Calculated properties

Crystal	Space group	System	measured	Method	Remark	Result
CrVO4-type VPO4	Cmcm	-	-	r²SCAN	-	mass density 3.77 g/cc; decomposition energy ΔE_d (compound minus competing phases) -54 meV/atom; E_coh 5.79 eV atom⁻¹
SrZnCl4	I41/a	-	-	r²SCAN+rVV10	-	mass density 3.28 g/cc; decomposition energy ΔE_d (compound minus competing phases) -9 meV/atom; E_coh 3.67 eV atom⁻¹
Pd2AuBi	Fm-3m	-	-	r²SCAN	-	heat of formation -0.19 eV atom⁻¹
Na6VO5Br	F-43m	-	-	r²SCAN	-	average volume per atom 16.8 Å^3/atom
vulcanite copper monotelluride	-	-	density 7.09 g/cm³ (orthorhombic, 298 K), cohesive energy 578 kJ/mol, or 3 eV per atom (heats of formation)	r²SCAN+rVV10	-	mass density 6.99 g/cc; decomposition energy ΔE_d (compound minus competing phases) -14 meV/atom; E_coh 3.39 eV atom⁻¹; DOS(E_F) 0.35 per eV per atom
Ruddlesden–Popper La4Co3O10	P2_1/c	-	-	r²SCAN+U	-	calculated electronic band gap 0.00 eV
BiPtS	C2/c	-	-	r²SCAN+rVV10	-	heat of formation -0.17 eV atom⁻¹
La4BiO4I	Cmmm	-	-	r²SCAN+rVV10	-	heat of formation -3.13 eV atom⁻¹
Sc2S2ICl	Pmm2	-	-	r²SCAN+D3	-	average volume per atom 26.1 Å^3/atom
MgCu2Au5	P4/mmm	-	-	r²SCAN	-	mass density 14.83 g/cc; decomposition energy ΔE_d (compound minus competing phases) 5 meV/atom; E_coh 3.55 eV atom⁻¹; DOS(E_F) 0.30 per eV per atom
KTl3CrF5	R32	-	-	r²SCAN+U	-	heat of formation -1.90 eV atom⁻¹
Ag5BiSe4	P2/c	-	-	HSE	-	calculated minimum direct energy gap 1.18 eV
Rb2Au2ZnAs2	C2/m	start: HSE06	-	GW (G₀W₀@HSE06)	-	calculated electronic band gap 2.99 eV
EuAuSi	Imm2	-	-	r²SCAN	-	elastic shear modulus 44 GPa; Young's modulus 112 GPa
NaTlIn	P6_3mc	-	-	r²SCAN	-	mass density 6.90 g/cc; E_coh 2.01 eV atom⁻¹; DOS(E_F) 0.36 per eV per atom
erbium tantalate	P2/c	-	-	r²SCAN	4f moments left out	magnetization M 0.00 μB per atom
La2Ga2I	P6_3/mmc	-	-	GGA-PBE	-	heat of formation -0.94 eV atom⁻¹
CuBe4Al	R-3m	-	-	r²SCAN	-	B_0 131 GPa
RhSBr5	P-1	-	-	r²SCAN+rVV10	-	magnetization M 0.00 μB per atom
LiCoCrF6	Cmmm	-	-	r²SCAN+U	-	mass density 3.91 g/cc; decomposition energy ΔE_d (compound minus competing phases) 15 meV/atom
wurtz-stannite AgCd2GaSe4	Pmn2_1	-	band gap 1.7 eV (293 K, optical absorption edge)	HSE	-	calculated minimum direct energy gap 1.53 eV
sodium ferrate	Cmcm	-	-	r²SCAN	-	average volume per atom 13.4 Å^3/atom
perovskite CdVO3	Pnma	-	-	r²SCAN+U	-	mass density 6.58 g/cc; decomposition energy ΔE_d (compound minus competing phases) 45 meV/atom
lithium aluminum sulfate	P-4	gap: HSE06, wavelength: 589, thickness: 500	-	an independent-particle absorption spectrum (r²SCAN, shifted to HSE06's gap)	-	Abbe number 85.3
bromine	Cmcm	-	-	r²SCAN+rVV10	-	magnetization M 0.00 μB per atom
Mg2P2Se6	R-3	spin-unpolarized	-	r²SCAN+rVV10	-	calculated electronic band gap 2.43 eV
MoRe3P2	Pmn2_1	-	-	r²SCAN	-	average volume per atom 13.8 Å^3/atom
Cu5Fe3S7	R3	-	-	r²SCAN	-	magnetization M 0.00 μB per atom
Zr2I3Br3	P-62m	-	-	r²SCAN+D4	-	heat of formation -1.36 eV atom⁻¹
Cs2ScRe(CN)6	Fm-3m	spin-unpolarized	-	r²SCAN	-	average volume per atom 19.5 Å^3/atom
Hf5Os2Ir4Sn3	R3m	-	-	GGA-PBE	-	average volume per atom 19.1 Å^3/atom
Na2CaCu2As2	Pm	-	-	r²SCAN	-	magnetization M 0.00 μB per atom